Computed values

With GGA-PBEsol, we obtain for InGa₂AlP₄ in No. 111 (under biaxial strain of +0.5% in the (001) plane) a volume of 22 Å³ per atom.

With WC, we obtain for BeZnSi₂Sb₄ in No. 82 a mean electron effective mass of 0.37 electron masses.

With DFT-LDA, we obtain for CsKNaP in No. 164 (remark: doubtful: it relaxed to a cell whose proportions differ from the given one's by over 8%) a volume of 31 Å³ per atom.

Calculations on ZnCdSSe in No. 8 (under biaxial strain of +0.5% in the (001) plane) with BLYP+D3(BJ) yield an energy relative to the unstrained cell of 0.271 meV/atom and a mean in-plane stress, positive in tension of 0.330 GPa.

Calculations on Ba2CuAuO4 in C2/m with SCAN+rVV10 (remark: doubtful: it includes the strain energy of another functional's geometry) yield a formation energy of -1.8 eV per atom.

With r2SCAN meta-GGA, we obtain for Cu2Au in Immm a density of states within about 0.2 eV of the Fermi level of 0.265 states/eV per atom, a mean Fermi velocity of 10.36 10⁵ m/s, a Drude plasma energy (mean over directions) of 7.962 eV and a resistivity times mean free path, ρλ (mean over directions) of 8.955 10⁻¹⁶ Ω m².

Calculations on TaIrPtNi in No. 119 with r2SCAN meta-GGA yield a lattice constant a of 3.890 Å, a lattice constant c of 7.571 Å, a density of 18.17 g/cm³ and a mean distance to the nearest neighbour of 2.714 Å.

With DFT-LDA, we obtain for GaAlNP in R3m (remark: without LO-TO splitting) a highest zone-center phonon frequency of 678 cm⁻¹.

Calculations on Sr₂Au₃Si in No. 166 with HSE06 hybrid DFT yield a bulk modulus of 69 GPa.

With PET-OMat-S (machine-learned potential), we obtain for Li₂GeSSe₂ in No. 44 a volume of 23 Å³ per atom.

Calculations on orthorhombic silicon(IV) selenide with PET-MAD-S 1.6+D3(BJ) (machine-learned potential) yield a volume of 28 Å³ per atom. Measurements on it find a volume of 28.28 Å³/atom (diffraction).

Calculations on PbB₂Se₂S₂ in No. 5 with r2SCAN meta-GGA (remark: doubtful) yield a hole mass (harmonic mean over directions) of 0.561 m_e.

Calculations on anatase-type ZrO2 in I41/amd with r2SCAN meta-GGA yield a volume of 14 Å³ per atom. Experimentally, ZrO2 (P21/c) has a volume of 11.73 Å³/atom (298 K, diffraction).

With HSE06 hybrid DFT, we obtain for K₂PtS₂ in No. 71 a theoretical smallest direct gap of 3.067 eV.

With PET-MAD-S 1.6 (machine-learned potential), we obtain for Ba2Cu in C2/m a volume of 40 Å³ per atom.

Calculations on RbPtO₆Cl in No. 149 (ε_[0001] = -0.5%, uniaxial) with r²SCAN0+SOC yield a theoretical band gap of 4.4 eV.